Computed values

- Cu$_2$CdGeS$_2$Se$_2$ (Fmm2), -2.4% biaxial strain in the (001) plane: DFT-r2SCAN strain-induced change in total energy 6.484 meV atom⁻¹, average in-plane stress (tensile positive) -2.065 GPa
- cubic RbMgCl$_3$, +1% biaxial strain in the (110) plane, other dimensions held: DFT-PBEsol (remark: without LO-TO splitting) ω$_{max}$(Γ) 265 cm^-1
- YPd$_2$In (Fm-3m): PET-OMAD-S (machine-learned potential) E$_f$ -0.84 eV per atom
- PbSnSSe (P2/m): PET-OMat-S (machine-learned potential) bulk elastic modulus 46 GPa
- solid hydrogen peroxide (HO), +1.6% biaxial strain in the (110) plane: r2SCAN+D3(BJ) cell volume per atom 7.6 Å³ per atom [lab value: unstrained HO (P41212): volume = 8.24 Å³/atom (diffraction)]
- SnSb$_2$Te$_4$ (R-3m), -1.5% uniaxial strain along [1-100], other dimensions held: DFT-HSE06 calculated direct band gap 0.482 eV
- GeSiC$_2$ (P-4m2), +2.4% biaxial strain in the (001) plane: DFT-PBEsol cell volume per atom 11.4 Å³ per atom
- Sc$_2$Se$_2$Te (Immm): DFT-PBEsol E$_f$ -1.54 eV per atom